DFT results

Compound	Space group	Case	Method	Remark	Result	experiment
KCl (potassium chloride)	Pm-3m, cubic	substitutional Ba impurity at the K site, sublattice concentration 1/16	DFT (LDA)	doubtful: the moment doesn't fit the electron count, so bands are partly filled on this k-mesh	net spin moment of the cell 0.778 μB; largest spin moment on one atom 0.169 μB	-
ScNbP2Br2	Pm, monoclinic	free-standing 2D crystal, layer number N = 1	HSE03	doubtful	electron affinity 4.5 eV	-
Mo4Se4TeS3	Cm, monoclinic	neutral S-on-Se antisite (site 3 of 4), relative to the pure elements, supercell of 24 atoms	DFT (LDA)	doubtful: it includes the strain energy of another functional's geometry	formation energy -0.8 eV	-
TiIrO4	I-4m2, tetragonal	(100) facet, 7.7 Å thick film	DFT-PBEsol	-	calculated band gap 0.0 eV	-
InAlN2	Pna21	-	DFT (LDA)	doubtful: it includes the strain energy of another functional's geometry	formation energy -1.1 eV/atom	-
Pt6GeGaSi	P-6, hexagonal	-	DFT-PBEsol	-	calculated band gap 0.0 eV	-
Ag3InBi2O6	C2/m	-	DFT-PBEsol	-	highest zone-centre vibration of the computed cell 562.8 cm⁻¹	-
corundum-type indium oxide	-	(0001) facet, 9.8 Å thick film	DFT (r2SCAN)	-	ionization energy 6.6 eV	In2O3 (Ia-3): ionisation energy = 8.15 eV
Nb2C	P-3m1	-	DFT-PBE	-	density of states within about 0.2 eV of the Fermi level 0.461 states/eV per atom	-
Sn3S2Se4	-	free-standing 2D crystal	DFT-PBEsol	doubtful	ionization energy 6.2 eV	-
ilmenite cadmium metastannate	R-3, rhombohedral	-	DFT-PBE	-	calculated band gap 1.0 eV	band gap = 3.07 eV (ilmenite)
MgAl	P2/m	(001) surface, 15.1 Å film	DFT-PBEsol	-	mean distance to the nearest neighbour 2.875 Å; distance between the film's outermost nuclei 12.84 Å; shortest distance between two atoms 2.775 Å	-
V3BiSb	R-3m, rhombohedral	-	DFT (LDA)	-	density of states within about 0.4 eV of the Fermi level 0.903 states/eV per atom	-
Al3N2P	P3m1, trigonal	neutral P-on-Al antisite (next to 3 N), periodic cell with 24 atoms	DFT-PBE	-	mean outward shift of the defect site's first shell of neighbours 0.127 Å; largest shift of a host atom 0.462 Å	-
RuO2	P42/mnm	(001) surface, 6.2 Å film	RPBE	-	density of states within about 0.2 eV of the Fermi level 0.583 states/eV per atom	-
HfGeTe4	Cmc21, orthorhombic	neutral native Ge interstitial, relative to the pure elements, supercell of 36 atoms	r2SCAN+rVV10	doubtful: it includes the strain energy of another functional's geometry	formation energy 2.6 eV	-
Mg2HfSiAs4	I-4, tetragonal	substitutional Al impurity at the Si site, sublattice concentration 1/4	DFT-PBEsol	doubtful: the moment doesn't fit the electron count, so bands are partly filled on this k-mesh	calculated widest gap near the Fermi level 0.957 eV; calculated gap between filled and empty levels 0.000 eV	-
ZrSnSi2O8	P1, triclinic	-	MS2	doubtful: it includes the strain energy of another functional's geometry	energy of mixing from SnSiO4 and ZrSiO4 in the P21 structure 34.38 meV/atom	-
KMgSb	P4/nmm, tetragonal	-	vdW-DF-cx	doubtful: it includes the strain energy of another functional's geometry	formation energy -0.7 eV/atom	-
Cd3ZnTe4	P-43m, cubic	-	DFT (LDA)	-	calculated band gap 0.6 eV	-
In4Te2SeS	-	free-standing 2D crystal	DFT (r2SCAN)	-	energy of mixing from In4Se3S and In4Te3S as such sheets -0.283 meV/atom	-
zinc-blende GaSb	F-43m	(110) surface, 12.8 Å film	SCAN	-	electron affinity 4.1 eV	electron affinity = 4.06 eV (single crystal, (110) face, photoelectric threshold minus gap)
Co (cobalt)	-	(111) slab, thickness t ≈ 8 Å	DFT-PBE	-	work function 5.0 eV	-
AgPS3	C2/m, monoclinic	(010) facet, 13.5 Å thick film	HSE06@PBE	-	ionization energy 6.2 eV	-
Ta3Ge2Si4	C222, orthorhombic	(001) facet, 19.9 Å thick film	DFT-PBEsol	-	surface energy 2.6 J/m2	-
eta2-AlCu	C2/m, monoclinic	-	PET-OMAD-S (machine-learned potential)	-	volume 14 Å³/atom	volume = 14.03 Å³/atom (diffraction)
In2SeS	R3m	sheet, 4 layers	PET-OMAD-S+D3(BJ) (machine-learned potential)	-	cleavage energy 0.5 J/m2	-
GaAlS3	C2/m	(001) surface, 6.8 Å film	HSE06@PBE	-	calculated band gap 3.1 eV	-
Ta2O5 (tantalum pentoxide)	Cmmm, orthorhombic	(010) facet, 6.5 Å thick film	DFT-PBEsol	-	calculated band gap 1.9 eV	bulk Ta2O5 (phase not stated): band gap = 4.0 eV (approximate)
PAsO4	Pnma, orthorhombic	free-standing 2D crystal, layer number N = 1	r2SCAN+D3(BJ)	-	calculated band gap 5.0 eV	-
Ca2In	Pnma, orthorhombic	(010) facet, 10.6 Å thick film	DFT-PBEsol	-	surface energy 0.7 J/m2	-
gamma-copper(I) iodide	-	(110) facet, 14.8 Å thick film	DFT-PBEsol	-	surface energy 0.2 J/m2	-